Computed values

1. HfVO$_{4}$ (space group R-3m, No. 166): r2SCAN theoretical bandgap 0.00 eV
2. Li$_{5}$AgO$_{2}$S (space group P4/mmm, No. 123): PBE harmonic mean of the directional hole effective masses 1.150 m₀
3. SrTiPt$_{2}$Ga$_{2}$ (space group Imm2, No. 44), at a pressure of 0.5 GPa: PBEsol volume 19.1 Å³/atom
4. PtFe (space group Pm-3m, No. 221), using the CoFe cell parameters: EAM (force field) isotropic shear modulus μ (Hill approximation) 113.5 GPa, polycrystalline Young's modulus (Hill) 309.9 GPa, c$_{11}$ 464.6 GPa, c$_{12}$ 345.2 GPa, c$_{44}$ 174.2 GPa, ν$_{H}$ 0.366; vs experiment: unstrained PtFe (P4/mmm): shear modulus = 90.5 GPa (293 K, electromagnetic acoustic resonance), Young's modulus = 237.2 GPa (293 K, electromagnetic acoustic resonance), Poisson's ratio = 0.31 (293 K, electromagnetic acoustic resonance)
5. Na$_{2}$Mn$_{2}$CS (space group P4mm, No. 99): PBEsol cell parameter a 3.522 Å, unit-cell edge length c 8.615 Å, theoretical density 3.107 g/cm³, mean nearest-neighbor separation 2.318 Å
6. 4H-SiC (space group P63mc), started as P63mc: PBE volume 10.5 Å³/atom; vs experiment: SiC (R3m): volume = 10.34 Å³/atom (diffraction)
7. PbHg$_{5}$SeTe$_{5}$ (space group P3m1, No. 156): MACE-MPA-0 (machine-learned potential) formation enthalpy -0.19 eV atom⁻¹
8. PtPdSe$_{4}$ (space group P2$_{1}$/c, No. 14): PET-OMAD-S (machine-learned potential) (remark: doubtful: it includes the strain energy of another functional's geometry) formation enthalpy -0.27 eV atom⁻¹
9. wurtzite ZnO (space group P63mc), +0.75% biaxial strain in the (0001) plane: PW91 volume 12.3 Å³/atom; vs experiment: unstrained ZnO (P63mc): volume = 11.90 Å³/atom (293 K, diffraction)
10. Sr$_{3}$ReH$_{7}$ (space group P6$_{3}$/mmc, No. 194), uniaxially strained by +3% along [0001], zero transverse strain: MACE-MPA-0 (machine-learned potential) strain energy 3.406 meV atom⁻¹, σ$_{uniaxial}$ (tensile > 0) 2.225 GPa
11. cobalt aluminide (space group P2$_{1}$3, No. 198): PET-OMAD-S (machine-learned potential) softest optical mode frequency at q = 0 (negative if unstable) 129.0 cm-1
12. TaNbP$_{2}$ (space group P4/mmm, No. 123): PET-OMat-S (machine-learned potential) softest optical mode frequency at q = 0 (negative if unstable) -157.6 cm-1